First-principles data

At the MACE-MPA-0 (machine-learned potential) level, Cd2SnPbGe2P2As2 (space group P1) (+1.6% biaxial strain in the (100) plane, other dimensions held) shows an energy difference ΔE with respect to the unstrained lattice of 3.601 meV per atom and an average in-plane stress (tensile positive) of 1.371 GPa.
At the r2SCAN meta-GGA level, GaB₂N₂P (space group I4̄m2) shows a ρ of 4.315 g/cc, an average nearest-neighbor distance of 1.782 Å, a length of lattice vector a of 2.990 Å, a lattice parameter c of 12.94 Å and a mean distance between the gallium site and the 4 closest atoms of 1.923 Å.
At the DFT (PBEsol) level, Ni₂AuCa₂ (space group Immm) shows a bulk elastic modulus of 80 GPa.
At the DFT-LDA level, MoCu₂Br₆ (space group R3̄) (remark: doubtful: it includes the strain energy of another functional's geometry) shows an E_f of -0.6 eV/atom.
At the DFT (PBEsol) level, HfCrAs₂ (space group P3̄m1) shows a calculated bandgap of 0.0 eV.
At the r2SCAN meta-GGA level, MoVZr₂ (space group Fm3̄m) (remark: not the ground state) shows a ρ of 7.218 g/cc, an average nearest-neighbor distance of 2.909 Å, a length of lattice vector a of 6.717 Å and a mean distance between the zirconium site and the 8 closest atoms of 2.909 Å.
According to r2SCAN meta-GGA, Al₂GaN₃ (space group I4̄m2) (at 6 GPa) has a ΔV/V of -2.718 %.
Experiment gives MgSiO3 (enstatite, Pbca) a formation enthalpy of -1547.8 kJ/mol, or -3.2084 eV/atom (298 K). At the TPSS level, LiNbO3-type MgSiO₃ shows an E_f of -2.7 eV/atom.
At the DFT-LDA level, RhNaRb₂Br₆ (space group P3̄m1) shows an average electron effective mass of 0.82 m_e.
According to HSE06 hybrid DFT, GaCo₂Sc₃ (space group P4/mmm) (-3.6% uniaxial strain along [001], other dimensions held) has a D(E) averaged from about 0.2 eV below to about 0.2 eV above EF of 0.333 states/eV per atom, a spin polarization near the Fermi level of 32.30 %, a largest single-site spin moment (m_max) of 1.632 Bohr magnetons and a uniaxial normal stress (compression negative) of -6.464 GPa.
At the DFT (PBEsol) level, SnAuSb (space group F4̄3m) shows a ⟨vF⟩ of 6.978 10⁵ m/s, a VRH shear modulus G of 11.63 GPa, a Young's modulus (Voigt–Reuss–Hill average) of 33.25 GPa, a c11 of 112.7 GPa, a c12 of 62.91 GPa and a c44 of 6.60 GPa.
According to SOGGA, SnAgP (space group R3m) has a directionally averaged hole effective mass (harmonic mean) of 0.292 m_e, a VRH shear modulus G of 16.61 GPa, a Young's modulus (Voigt–Reuss–Hill average) of 45.05 GPa, a c11 of 73.77 GPa and a c12 of 21.20 GPa.
At the HSE06 hybrid DFT level, GaBa₂ (space group I4/mmm) (remark: without LO-TO splitting) shows a highest phonon wavenumber at q = 0 (without LO–TO splitting) of 103 1/cm.
At the DFT-LDA level, ZrCu4Ga (space group F-43m) shows a D(E) averaged from about 0.4 eV below to about 0.4 eV above EF of 0.592 states/eV per atom.
Measurements on Sn3N4 (γ, spinel, Fd-3m) find a Vickers hardness of 11 GPa. At the PET-MAD-S 1.6 (machine-learned potential) level, beta-Sn₃N₄ shows a c44 of 31.09 GPa, a ν_VRH of 0.368, an estimated Vickers hardness (empirical correlation) of 5.107 GPa, a longitudinal sound speed in the polycrystalline material of 5.263 km s⁻¹, a speed of sound (shear waves, polycrystal) of 2.407 km s⁻¹ and a θD^el of 315.7 K.
At the HSE06 hybrid DFT level, PtSrTe (space group I4₁md) shows a VRH shear modulus G of 21.66 GPa, a Young's modulus (Voigt–Reuss–Hill average) of 58.89 GPa, a c11 of 107.4 GPa, a c12 of 33.81 GPa, a c13 of 54.54 GPa and a c33 of 144.2 GPa.
At the DFT-LDA level, AlInNa₂Se₄ (space group I4̄) shows a cell volume per atom of 27 Å³ per atom.
At the r2SCAN meta-GGA level, Ru₂YP₂ (space group I4/mmm) (+1.12% shear strain between [100] and [001]) (remark: without LO-TO splitting) shows a highest phonon wavenumber at q = 0 (without LO–TO splitting) of 415 1/cm.
In the lab, unstrained CdTe (F-43m) shows a highest zone-centre phonon of 141 cm⁻¹ (Raman scattering). At the DFT-LDA level, cinnabar-type CdTe (+1% uniaxial strain along [1-100]) (remark: without LO-TO splitting) shows a highest phonon wavenumber at q = 0 (without LO–TO splitting) of 177 1/cm.
At the DFT-LDA level, FeAlSr₆O₂ (space group Fm3̄m) shows a D(E) averaged from about 0.4 eV below to about 0.4 eV above EF of 1.341 states/eV per atom, a largest single-site spin moment (m_max) of 0.000 Bohr magnetons, a spin polarization near the Fermi level of -41.25 % and a Γ-point frequency of the computational cell's topmost phonon branch of 336.4 1/cm.
At the r2SCAN meta-GGA level, Sr₅BaSi₂O₁₀ (space group Fmm2) (-3.6% biaxial strain in the (001) plane, other dimensions held) shows an energy difference ΔE with respect to the unstrained lattice of 28.88 meV per atom and an average in-plane stress (tensile positive) of -9.604 GPa.
At the DFT (PBEsol) level, In₄BAs₄Sb (space group R3m) shows an E_f of 0.1 eV/atom.
At the LDA+U level, Mn₂SrCl₆ (space group P3̄1m) shows a total magnetic moment per atom of 1.1 μB per atom.
At the DFT-LDA level, RhRuZrSc (space group F4̄3m) shows an E_f of -0.8 eV/atom.